{"compound": "ZrSiC2", "space_group": "P6_3mc, no. 186", "system": "-0.75% (0001) biaxial strain", "method": "PET-OMat-S (machine-learned potential)", "average volume per atom [Å³/atom]": 13.4}
{"compound": "Sc3AlC", "space_group": "Cmmm, no. 65", "method": "MACE-MPA-0 (machine-learned potential)", "average volume per atom [Å³/atom]": 18.2}
{"compound": "Cu2Au2Ag", "space_group": "C2/c", "system": "-0.75% biaxial strain in the (001) plane", "method": "PET-OMat-S (machine-learned potential)", "average volume per atom [Å³/atom]": 15.5}
{"compound": "In3GaAlN5", "space_group": "R3m, no. 160", "system": "-3% (10-10) biaxial strain", "method": "PET-OMat-S (machine-learned potential)", "average volume per atom [Å³/atom]": 13.6}
{"compound": "Hf2Ru6B", "space_group": "Fm-3m", "method": "SevenNet-0 (machine-learned potential)", "average volume per atom [Å³/atom]": 14.7}
{"compound": "HfNbGaC", "space_group": "P-3m1", "method": "MS-PBEl", "average volume per atom [Å³/atom]": 15.2}
{"compound": "InAlN2", "space_group": "Pmn21", "system": "+1.6% uniaxial strain along [010]", "method": "PET-MAD-S 1.6 (machine-learned potential)", "average volume per atom [Å³/atom]": 12.8}
{"compound": "manganese thiogallate", "space_group": "I-4, no. 82", "method": "PBEsol", "average volume per atom [Å³/atom]": 21.0, "experimental value": "MnGa2S4 (C2/c): volume = 20.77 Å³/atom (diffraction)"}
{"compound": "TaNbPd", "space_group": "P4/nmm, no. 129", "method": "r2SCAN", "average volume per atom [Å³/atom]": 16.9}
{"compound": "LiSrZnF6", "space_group": "P312", "system": "-0.75% biaxial strain in the (0001) plane", "method": "PBEsol", "average volume per atom [Å³/atom]": 13.2}
{"compound": "SrVP2O8", "space_group": "C2/m, no. 12", "method": "PBEsol", "average volume per atom [Å³/atom]": 12.6}
{"compound": "Cd3ZnSTe3", "space_group": "P3m1, no. 156", "method": "BEEF-vdW", "average volume per atom [Å³/atom]": 32.7}
{"compound": "YBC", "space_group": "P-6m2, no. 187", "method": "BEEF-vdW", "average volume per atom [Å³/atom]": 10.7}
{"compound": "YNiP2", "space_group": "I-4m2", "method": "r2SCAN", "average volume per atom [Å³/atom]": 16.6}
{"compound": "Nb4C2SeSTe2", "space_group": "Cm, no. 8", "method": "r²SCAN+D3(BJ)", "average volume per atom [Å³/atom]": 18.0}
{"compound": "In2B3As4Sb", "space_group": "Cm, no. 8", "method": "LDA", "average volume per atom [Å³/atom]": 18.9}
{"compound": "WSTe", "space_group": "R3m, no. 160", "system": "pressure: 3 GPa", "method": "LDA", "average volume per atom [Å³/atom]": 19.5}
{"compound": "Mo3Cu2", "space_group": "I4/mmm, no. 139", "method": "mBEEF", "average volume per atom [Å³/atom]": 14.0}
{"compound": "CdTlCl", "space_group": "P4/nmm, no. 129", "method": "PET-OMat-S (machine-learned potential)", "average volume per atom [Å³/atom]": 31.6}
{"compound": "GaAl3As3Sb", "space_group": "Pmm2", "method": "MS1", "remark": "doubtful: the cell isn't fully relaxed", "average volume per atom [Å³/atom]": 24.8}
{"compound": "Rb2I2BrCl", "space_group": "Cm, no. 8", "method": "CHGNet 0.3.0 (machine-learned potential)", "remark": "doubtful: it relaxed to a cell whose proportions differ from the given one's by over 8%", "average volume per atom [Å³/atom]": 41.8}
{"compound": "Ca2PtO4", "space_group": "Cmmm, no. 65", "method": "SevenNet-l3i5 (machine-learned potential)", "average volume per atom [Å³/atom]": 14.8}
{"compound": "Sn4SiGe5", "space_group": "R3m, no. 160", "system": "pressure: 0.5 GPa", "method": "HSE06", "average volume per atom [Å³/atom]": 27.1}
{"compound": "EuNi2Si2", "space_group": "I4/mmm, no. 139", "method": "HSE06", "average volume per atom [Å³/atom]": 15.9}